{"compound": "Be4 Br1 F6 I1", "space_group": "Cm, #8", "method": "HSE06", "calculated band gap [eV]": 5.9}
{"compound": "Cs3TlCl4", "space_group": "Pm-3m", "method": "HSE06", "calculated band gap [eV]": 4.8}
{"compound": "Cl2 Cs2 F3 Pd1", "space_group": "P4/mmm, #123", "method": "HSE06", "calculated band gap [eV]": 1.4}
{"compound": "Be1 Br2 Cl1 K1", "space_group": "C2/m, #12", "method": "HSE06", "calculated band gap [eV]": 5.8}
{"compound": "Li1 O6 Sb1 Te1", "space_group": "R3, #146", "method": "HSE06", "calculated band gap [eV]": 3.2}
{"compound": "calcium magnesium silicide", "space_group": "Pnma, #62", "observed": "band gap = 0.26 eV (photoemission)", "method": "HSE06", "calculated band gap [eV]": 0.3}
{"compound": "B1 Pt4", "space_group": "Pmma, #51", "method": "r2SCAN", "calculated band gap [eV]": 0.0}
{"compound": "Bi2 Br1 I1 S2", "space_group": "Pmc2_1, #26", "method": "HSE06", "calculated band gap [eV]": 2.5}
{"compound": "Cd1 O2 Tl2", "space_group": "P-3m1, #164", "method": "HSE06", "calculated band gap [eV]": 1.2}
{"compound": "tricalcium dibismuthide", "space_group": "P-3m1, #164", "method": "DD-RSH-CAM with spin-orbit coupling", "calculated band gap [eV]": 0.9}
{"compound": "half-Heusler TaRuSb", "method": "HSE06", "calculated band gap [eV]": 1.3}
{"compound": "hexagonal YPdAl", "space_group": "P-62m", "method": "r2SCAN", "calculated band gap [eV]": 0.0}